* CuCr2Te3I in Ima2: r2SCAN meta-GGA net spin moment 0.9 μB per atom; vs lab value: CuCr2Te3I (spinel, Fd-3m): saturation moment per atom = 0.586 μB
* Li2Pd2Sn intermetallic in R3m, compare: mixture: LDA against the same mixture E(compound) − E(competing-phase mixture) in DFT-LDA 20 meV atom⁻¹
* Yb3S2F4 in I4/mmm: GGA-PBE bulk modulus 86 GPa
* LiIrSi (lithium iridium silicide) in Fdd2: r2SCAN meta-GGA atomic volume 12 Å³/atom
* CuCdO2 in C2: r2SCAN meta-GGA heat of formation -0.9 eV atom⁻¹
* NaMn2AsTe in P4mm: HSE06 hybrid DFT theoretical bandgap 1.5 eV
* terbium disulfide (TbS2) in P21/c: r2SCAN meta-GGA heat of formation -2.0 eV atom⁻¹
* ferric bromide (FeBr3) in Pnnm: r2SCAN+U+rVV10 maximum altermagnetic splitting ΔE_max 0.19 eV, mean altermagnetic band splitting 0.040 eV, energy of the lowest non-altermagnetic order relative to the lowest altermagnetic order 5.7 meV per magnetic atom
* LiAlSiS4 in I-4: GGA-PBE atomic volume 21 Å³/atom
* AgCO3 in Pmn21: constrained RPA (on PBEsol's bands without spin) Hubbard parameter U of the frontier d bands in the constrained random-phase approximation 2.7 eV, cRPA U/W ratio of the frontier d bands 1.61, ion-to-ion electron-transfer cost over the orbitals' spread due to hopping 1.60
* lithium iron arsenide (LiFeAs) in I-4m2: r2SCAN meta-GGA theoretical bandgap 0.0 eV
* Cs2HgPtCl6 (cesium mercury platinum chloride) in I4/mmm: HSE06 hybrid DFT theoretical min. direct gap 2.70 eV
* bismuth(III) phosphate (BiPO4) in I41/a: GGA-PBE density 6.92 g/cm^3, energy above the convex hull of competing phases 66 meV atom⁻¹, atomisation energy per atom 4.94 eV atom⁻¹; vs lab value: BiPO4 (P21/m): density = 6.323 g/cm³
* Rb3YF6 in I4/mmm: HSE06 hybrid DFT theoretical min. direct gap 7.00 eV
* 2,4,6-trichloro-1,3,5-triazine (C3N3Cl3) in C2/c: r2SCAN+D4 atomic volume 17 Å³/atom; vs lab value: C3N3Cl3 (Pmmn): volume = 21.63 Å³/atom (diffraction)
* NbVC2 (niobium vanadium carbide) in R-3m, NSP calculation: r2SCAN meta-GGA heat of formation -0.5 eV atom⁻¹
* orthorhombic BTO: r2SCAN+rVV10 density 6.04 g/cm^3, energy above the convex hull of competing phases -48 meV atom⁻¹, atomisation energy per atom 6.63 eV atom⁻¹; vs lab value: BaTiO3 (P4mm): density = 6 g/cm³ (300 K)
* cubic perovskite AgCoF3: r2SCAN+U (remark: the magnetic order is undecided) net spin moment 0.0 μB per atom
* RbUF4 (rubidium uranium fluoride) in P21/m: r2SCAN meta-GGA heat of formation -3.7 eV atom⁻¹
* Li2ThTc2O7 in I4/mmm: r2SCAN meta-GGA net spin moment 0.0 μB per atom
* KCuScSe3 in Cmcm: r2SCAN meta-GGA net spin moment 0.0 μB per atom
* LiIrGa2 in Fm-3m: GGA-PBE heat of formation -0.5 eV atom⁻¹
* RbCrH4 in P4/mmm: r2SCAN meta-GGA density 3.12 g/cm^3, energy above the convex hull of competing phases 42 meV atom⁻¹, atomisation energy per atom 2.40 eV atom⁻¹
* half-Heusler LiMgBi: HSEsol heat of formation -0.5 eV atom⁻¹
* RaHfF6 (radium hafnium fluoride) in Fm-3m: GGA-PBEsol heat of formation -3.8 eV atom⁻¹
* D022 VPd3: GGA-PBE theoretical bandgap 0.0 eV
* TcO(SO4) in C2/c: r2SCAN meta-GGA atomic volume 13 Å³/atom
* Mn2Ni4GaGe in P4/mmm: r2SCAN meta-GGA heat of formation -0.3 eV atom⁻¹
* CaFe6P4 (calcium iron phosphide) in Amm2: r2SCAN meta-GGA density 5.98 g/cm^3, energy above the convex hull of competing phases 79 meV atom⁻¹, atomisation energy per atom 4.41 eV atom⁻¹, D(EF) 0.50 per eV per atom
* strontium chromite (SrCrO3) in Pm-3m: r2SCAN+U net spin moment 0.0 μB per atom
* 1T-vanadium diselenide in P-3m1: r2SCAN+rVV10 density 5.63 g/cm^3, energy above the convex hull of competing phases 10 meV atom⁻¹, atomisation energy per atom 4.29 eV atom⁻¹, D(EF) 0.45 per eV per atom
* GdHBr in R-3m: r2SCAN+rVV10 largest site-resolved magnetic moment 6.97 Bohr magnetons, magnetization 0.00 T, energy advantage of parallel spin alignment over the best alternative arrangement -128 meV per magnetic atom